First-principles data

DFT (PBE) gives TiSn3S6Se2 (Cm) (+1.2% biaxial strain in the (001) plane) a theoretical lowest direct band-gap energy E$_{dir}$ of 0.244 eV.

DFT (PBE) gives Heusler TiFe2Sn (Fm-3m) (+0.5% biaxial strain in the (001) plane) a theoretical band-gap energy of 0.0 eV.

DFT (PBEsol) predicts that B2AsSb (P-4m2) (remark: without LO-TO splitting) has a top zone-centre optical mode of 675 cm-1.

DFT (PBE) predicts that InCu$_2$ScO$_4$ (No. 164) has a Voigt–Reuss–Hill shear modulus of 39.81 GPa, an aggregate Young's modulus Y (VRH) of 108.1 GPa, a C11 of 181.1 GPa, a C12 of 67.31 GPa and a C13 of 94.20 GPa.

AM05 predicts that bcc tantalum (at a pressure of 10 GPa) has an electronic density of states near the Fermi level (within about 0.2 eV) of 1.235 states/eV per atom, an average Fermi velocity of 6.508 10⁵ m/s, an orientationally averaged unscreened plasma frequency of 9.547 eV and a bulk resistivity × MFP, directional mean of 3.967 10⁻¹⁶ Ω m². In experiments on Ta (Im-3m) at ambient pressure, the plasma energy is 6.2 eV.

HSE06@PBE predicts that indium(I) chloride (No. 63) (uniaxial strain ∥ [010]: -1.2%) has a theoretical band-gap energy of 1.2 eV.

MACE-MPA-0 (machine-learned potential) predicts that V3Cu3Sn2 (P-6m2) has a formation energy from the elements of 0.1 eV per atom.

MACE-MPA-0 (machine-learned potential) gives PdCoSi2 (P21/m) a formation energy from the elements of -0.5 eV per atom.

PBE+D3(BJ) gives ordered W$_{0.75}$Mo$_{0.25}$Se$_2$ (No. 187) ((0001) biaxial strain, ε = -1%) a theoretical band-gap energy of 0.8 eV.

DFT (PBEsol) predicts that CoPd$_5$Si$_2$Ge (No. 38) (uniaxial strain ∥ [100]: -3%) has an electronic density of states near the Fermi level (within about 0.2 eV) of 0.458 states/eV per atom, a strain energy of 2.447 meV/atom and a uniaxial stress (tension positive) of -1.679 GPa.

B3LYP predicts that ordered Sc$_{0.75}$Al$_{0.25}$N (No. 215) (+1.5% [110] uniaxial strain, lateral dimensions fixed) has a theoretical band-gap energy of 4.1 eV.

PW91 gives rock-salt scandium phosphide (No. 225) an average volume per atom of 19 Å^3/atom. Measurements on it find a volume of 18.74 Å³/atom (diffraction).

LAK predicts that an atomically thin sheet of germanium monosulfide has an E$_{vac}$ − E$_{VBM}$ of 4.7 eV.

DFT (PBEsol) predicts that TaGaCaSrO$_6$ (No. 82) ((001) biaxial strain, ε = +2.4%) has an average volume per atom of 12 Å^3/atom.

PBE+D3(BJ) predicts that BiSbNb$_2$Cl$_{16}$ (No. 5) has an average volume per atom of 29 Å^3/atom.

DFT (PBE) gives Ga2O3 (P-3m1) a bulk modulus of 51 GPa. Measurements on Ga2O3 (β, C2/m) find a bulk modulus of 202 GPa.